Within EAM (force field), NiCuAl (P3m1, No. 156) (remark: doubtful: it relaxed to a cell whose proportions differ from the given one's by over 8%) is found to have an elastic constant C44 of 20.82 GPa. A (100) slab of Zr2Zn (I4/mmm, No. 139) (8.2 Å thin film) was studied in r2SCAN (remark: doubtful: it includes the strain energy of another functional's geometry), where its surface energy equals 1.9 J/m2. Within r2SCAN, P substituting for As in ThCr2Si2-type BaRh2As2 (on 1 of 10 sublattice sites) is found to have a lattice constant a of 4.043 Å, a lattice constant c of 13.00 Å, a mean distance from the doped site to its 4 nearest neighbours of 2.318 Å and a change in volume per atom of -0.758 %. In the lab, bulk CuBS2 (I-42d) shows a band gap of 3.61 eV (powder, UV-Vis diffuse reflectance). Within revTPSS, a (110) slab of chalcopyrite CuBS2 (3.5 Å thin film) is found to have a theoretical smallest direct gap of 2.259 eV. A (110) slab of CoNiSi2 (P4/mmm, No. 123) (11.8 Å thin film) was studied in PBEsol, where its mean distance to the nearest neighbour equals 2.344 Å, its distance between the film's outermost nuclei equals 9.941 Å and its shortest distance between two atoms equals 2.251 Å. Within PBE, Ge substituting for As in Cu3AsSe4 (I-42m, No. 121) (on 1 of 4 sublattice sites) (remark: doubtful: it includes the strain energy of another functional's geometry) is found to have a substitution energy of -0.9 eV. Within PBE, Mo2RuIrO8 (Cmmm, No. 65) is found to have a lattice constant a of 6.727 Å, a lattice constant b of 6.808 Å and a lattice constant c of 5.811 Å. Experimentally, bulk C (diamond, Fd-3m) has a band gap of 5.3 eV (0 K). A (110) slab of C (Fd-3m, No. 227) (6.3 Å slab, dangling bonds saturated with H) was studied in HSE06@PBE, where its theoretical band gap equals 3.0 eV. CuInSSe (P3m1, No. 156) was studied in PBEsol (remark: without LO-TO splitting), where its highest zone-center phonon frequency equals 277 cm-1. Within PBEsol+U, vanadium substituting for W in ZnWO4 (F-43m, No. 216) (x_V = 25%) is found to have a net spin moment of the cell of 1 μB and a largest spin moment on one atom of 0.216 μB. When CsH (Fm-3m) is measured, the volume is 32.40 Å³/atom (diffraction). Within PET-OMat-S (machine-learned potential), rock-salt CsH (Fm-3m) is found to have a volume of 33 Å³/atom. Within PBEsol, Pd2GeSi (Pmn21, No. 31) is found to have a density of states within about 0.4 eV of the Fermi level of 0.271 states/eV per atom. Within PBE+D3(BJ), Bi substituting for S (site 1 of 5) in Nb2W2S5Se3 (P3m1, No. 156) (on 1 of 15 sublattice sites) is found to have a density of states within about 0.4 eV of the Fermi level of 0.326 states/eV per atom. Na2Ag2SeTe (P4mm, No. 99) was studied in PBE, where its volume equals 24 Å³/atom. Within PBE, a (010) slab of Ni2PI (Cm, No. 8) (5.6 Å thin film) is found to have a theoretical band gap of 0.0 eV. Within AM05, Nb substituting for Ti (site 2 of 2) in orthorhombic La2Ti2O7 (Cmc21, No. 36) (on 1 of 8 sublattice sites) (remark: doubtful: it includes the strain energy of another functional's geometry) is found to have a substitution energy of 1.9 eV.